Volume: theory against experiment

Zr3Hg (Pm-3n). Experiment gives 21.48 Å³/atom (diffraction). Calculations give 21.51 Å³/atom with r²SCAN+rVV10, 21.91 Å³/atom with DFT-PBE, 21 Å³/atom with DFT-PBEsol, 20.39 Å³/atom with DFT (LDA) and 21.77 Å³/atom with DFT-r2SCAN.

Dy2Te4O11 (C2/c). Measurements give 14.40 Å³/atom (diffraction). Calculations give 14.49 Å³/atom with DFT-r2SCAN and 14.66 Å³/atom with DFT-HSE06.

Zr9Pt11 (I4/m). Experiment gives 18.26 Å³/atom (diffraction). Calculations give 18.54 Å³/atom with DFT-r2SCAN.

C2SO4F4 (P21/c). Measurements give 13.80 Å³/atom (150 K, diffraction). Calculations give 12.76 Å³/atom with r²SCAN+rVV10.